First-principles data

DFT-HSE06 predicts that Au3GeLa4 (Pmm2, #25) has a volume of 28.0 Å³ per atom.

DFT-HSE06 gives Al2RuTi (F-43m, #216) (at 12 gigapascals) (remark: without LO-TO splitting) a highest zone-center phonon of 422 cm⁻¹.

SevenNet-0 (machine-learned potential) gives hexagonal WSi2 (P6222) a formation energy of -0.38 eV per atom. Measurements on WSi2 (C11 tetragonal, I4/mmm) find a formation enthalpy of -22 kcal/mol, or -0.318 eV/atom.

DFT-r2SCAN predicts that CaCu2Pt3 (P6/mmm, #191) has a formation energy of -0.56 eV per atom.

DFT-HSE06 gives Heusler Co2GeTi (cell parameters taken from TiCo2Si) a calculated band gap of 0.00 eV.

DFT-PBEsol predicts that B20 NiSi (P213, #198) (ε_[111] = +1.2%, uniaxial) has a volume of 11.2 Å³ per atom. In the lab, unstrained NiSi (Pnma) shows a volume of 12.09 Å³/atom (diffraction).

N12-SX gives InTiZr2 (P4/mmm, #123) a density of states within about 0.2 eV of the Fermi level of 0.637 states/eV per atom and a mean Fermi velocity of 4.537 10⁵ m/s.

WC gives Hf2MoSb (P4/mmm, #123) (remark: doubtful: it includes the strain energy of another functional's geometry) a formation energy of -0.30 eV per atom.

DD-RSH-CAM gives CdCl3Fr (Pm-3m, #221) ([110]–[001] shear strain: +0.75%) a calculated band gap of 4.79 eV.

PET-OMAD-S (machine-learned potential) gives NiPt3Si8 (Pm-3m, #221) a transverse speed of sound in a polycrystal of 1.796 km/s and an elastic Debye temperature of 245.1 K.

PET-OMat-S (machine-learned potential) gives inverse perovskite InNTi3 ((001) in-plane biaxial strain of +2%, no out-of-plane cell relaxation) (remark: without LO-TO splitting) a highest zone-center phonon of 545 cm⁻¹.

r2SCAN-L gives B2InTi2 (Cmmm, #65) a formation energy of -0.62 eV per atom.

DFT-PBEsol predicts that Co2MgY2 (Immm, #71) (at 1.5 gigapascals) has a lowest optical phonon at the zone centre (negative if imaginary) of 127.0 cm⁻¹.

DFT-r2SCAN gives Ca6HfO8 (Fm-3m) a volume of 14.4 Å³ per atom.

DFT (LDA) predicts that Se3Y2 (C2/m, #12) has a hole mass (harmonic mean over directions) of 0.429 m_e, a shear modulus (Hill average) of 30.87 GPa, a Young's modulus (Hill average) of 76.27 GPa, a Poisson's ratio (Hill average) of 0.235 and a longitudinal speed of sound in a polycrystal of 4.165 km/s.

DFT-HSE06 gives YRhTe (F-43m) a calculated smallest direct gap of 0.879 eV.